DFT results

Q: What does PBEsol+SOC give for a (010)-cut slab of NbWMo (ca. 9 Å thick, in the ordered crystal's own setting, outermost Mo sites occupied by Ta)?
A: The workfunction is 4.8 eV.

Q: What does DFT-PBEsol give for Ti2WAl9 (P4/mmm)?
A: The average DOS within approximately ±0.4 eV of the Fermi level is 0.596 states/eV per atom.

Q: What does MACE-MPA-0 (machine-learned potential) give for Zn substituting for Si in CoSi2 (I4/mmm) (under +1% of biaxial strain in the (001) plane, 1 in 16)?
A: The substitutional energy is 1.0 eV.

Task: estimate the DFT (LDA) result for the (11-20) face of GaAl4As3Sb2 (R3m) (4.2 Å thick film).
Answer: ionization energy 5.5 eV

Task: estimate the DFT-PBE result for LiBiI4 (Imma).
Answer: mean atomic volume 41 A^3/atom

Q: What does DFT-PBEsol give for the (010) face of MgSc2GeO6 (P21/c) (8.0 Å thick film)?
A: The specific surface energy is 1.5 J/m^2.

Q: What does GFN1-xTB (tight binding) give for NbW3Se8 (Pmm2)?
A: The average DOS within approximately ±0.4 eV of the Fermi level is 0.363 states/eV per atom.

Q: What does rev-vdW-DF2 give for Cd_Ga in Ge2SbGaTe5 (P3m1) (1 out of 4)?
A: The average DOS within approximately ±0.4 eV of the Fermi level is 0.343 states/eV per atom.

Task: estimate the HSEsol result for zirconium titanate (P21/m).
Answer: calculated energy gap 5.0 eV
When ZrTiO4 (alloy, Pbcn) is measured, the band gap is 3.65 eV (diffuse reflectance at room temperature).

Task: estimate the DFT (LDA) result for the (010) face of Fe3CoPdNi (Amm2) (3.6 Å thick film).
Answer: workfunction 5.0 eV

Q: What does DFT-PBEsol give for neutral V_Si (next to 1 Mo, 3 Nb, 9 Si and 1 Ti) in TiNb2MoSi8 (C222) (relative to the pure elements, supercell of 24 atoms)?
A: The energy of formation is 2.1 eV.

Q: What does MS2 give for the (100) face of bismuth phosphate (Cmcm) (10.5 Å thick film) (remark: doubtful: it includes the strain energy of another functional's geometry)?
A: The specific surface energy is 0.5 J/m^2.

Q: What does DFT-PBE give for the (100) face of VCoSi (Pnma) (8.9 Å thick film)?
A: The average DOS within approximately ±0.2 eV of the Fermi level is 0.862 states/eV per atom.

Task: estimate the PBE+D3 result for BiSbSTe2 (R3m).
Answer: hole effective mass (harmonic mean over directions) 0.119 m_e

Q: What does SevenNet-0 (machine-learned potential) give for Ge3Si3N8 (Cc)?
A: The formation enthalpy is -0.6 eV/atom.

Q: What does r2SCAN+D3(BJ) give for a nanosheet of HfSSe (C2/m) (1 monolayer) (remark: doubtful: the k-points may have missed a band edge, or a crossing of bands)?
A: The conduction-band effective mass is 0.41 m_e.

Task: estimate the DFT-PBEsol result for the (010) face of TaW2Mo (Cmm2) (11.3 Å thick film).
Answer: mean NN distance 2.706 Å, extent of the slab's atomic coordinates along the surface normal 9.143 Å and shortest interatomic contact 2.671 Å

Task: estimate the PBE+D3(BJ) result for a nanosheet of Sb4SSe2Te3 (Cm) (3-layer slab) (remark: doubtful).
Answer: ionization energy 5.1 eV

Q: What does DFT-PBEsol give for a neutral Mg interstitial in Pb2Mg3As2O2 (I4/mmm) (36-atom cell)?
A: The calculated widest gap in the density of states around EF is 0.409 eV and the calculated HOMO-LUMO gap is 0.409 eV.

Task: estimate the DFT-r2SCAN result for the (10-10) face of CdMgO2 (R-3m) (3.6 Å thick film).
Answer: specific surface energy 1.6 J/m^2

Q: What does DFT-PBE give for O_N (next to 3 Mo and 3 W) in TaW2Mo2N5 (P3m1) (1 out of 20)?
A: The substitutional energy is -0.5 eV.

Q: What does DFT (LDA) give for the (010) surface of Cd2ZnSTe2 (Cm) (6.6 Å film) (remark: doubtful: it includes the strain energy of another functional's geometry)?
A: The specific surface energy is 0.4 J/m^2.

Q: What does DFT-r2SCAN give for a neutral P vacancy (site 6 of 6) in TaNbP2 (Cm) (36-atom cell, from the pure elements)?
A: The energy of formation is 4.4 eV.

Q: What does optB88-vdW give for Ga3AlSb2As2 (Pm)?
A: The mean atomic volume is 27 A^3/atom.